Computed values

Q: What does r²SCAN give for In3Ga2Al3P8 [#8] ((001) biaxial strain, ε = -1.5%)?
A: The hole mass (harmonic mean over directions) is 0.288 m_e, the energy relative to the unstrained cell is 5.497 meV/atom and the mean in-plane stress, positive in tension is -2.632 GPa.

Q: What does GGA-PBEsol give for Fe3CoPdNi7 [#25]?
A: The longest distance from Fe to its first shell of neighbours is 2.586 Å.

Task: estimate the WC result for SnS [#194].
Answer: density of states within about 0.2 eV of the Fermi level 0.202 states/eV per atom and mean Fermi velocity 6.494 10⁵ m/s

Q: What does r²SCAN give for BaAg2Ga [#166]?
A: The computed band gap is 0.00 eV.

Q: What does GGA-PBE give for PtPb4 [#125] (pressurized to 3 GPa)?
A: The volume is 27.3 Å³ per atom.
When PtPb4 (P4/nbm) at ambient pressure is measured, the volume is 26.55 Å³/atom (diffraction).

Task: estimate the PET-OMat-S (machine-learned potential) result for ErCoAgB2 [I-4m2].
Answer: volume 12.6 Å³ per atom

Task: estimate the WC result for Cd2AsCl [#166] (pressurized to 4 GPa).
Answer: computed band gap 0.00 eV

Task: estimate the GGA-PBEsol result for Au3TaSe2Te2 [Cmm2].
Answer: density 8.679 g/cm³, mean distance to the nearest neighbour 2.568 Å, lattice constant a 8.424 Å, lattice constant b 8.837 Å, lattice constant c 6.091 Å and mean distance from the Au site to its 6 nearest neighbours 2.774 Å

Task: estimate the HSE06+D3(BJ) result for a 2D sheet of Sb2Se2Te (under an in-plane biaxial strain of +2.25%).
Answer: computed band gap 0.88 eV

Q: What does GGA-PBEsol give for InGa5Sc2N8 [#111] (with the lattice vectors of InGa5Al2N8)?
A: The computed band gap is 2.39 eV.

Q: What does GGA-PBE give for CaF2 [#62]?
A: The lattice constant a is 6.012 Å, the lattice constant b is 3.645 Å, the lattice constant c is 7.081 Å, the density is 3.342 g/cm³, the mean distance to the nearest neighbour is 2.337 Å and the shortest distance from Ca to another atom is 2.333 Å.
When CaF2 (Pnma) is measured, a = 6.018, b = 3.614, c = 7.023 Å (single crystal, single-crystal X-ray diffraction, on the paper's own axes). When CaF2 (Fm-3m) is measured, the density is 3.18 g/cm³ (natural).

Q: What does PW91 give for beta-Ge3N4 ((0001) biaxial strain, ε = +3%) (remark: doubtful)?
A: The hole mass (harmonic mean over directions) is 2.581 m_e.

Task: estimate the B3LYP result for GaScBN3 [#156].
Answer: computed band gap 3.90 eV

Task: estimate the r²SCAN result for VTaC2 [#123].
Answer: elastic Debye temperature 711.0 K

Task: estimate the GGA-PBEsol result for Sr2HfSnO6 [#83] (pressurized to 8 GPa).
Answer: change in volume -4.486 %

Q: What does HSE06@PBE give for SiCO4 [#65] (pressurized to 3 GPa)?
A: The computed band gap is 4.32 eV.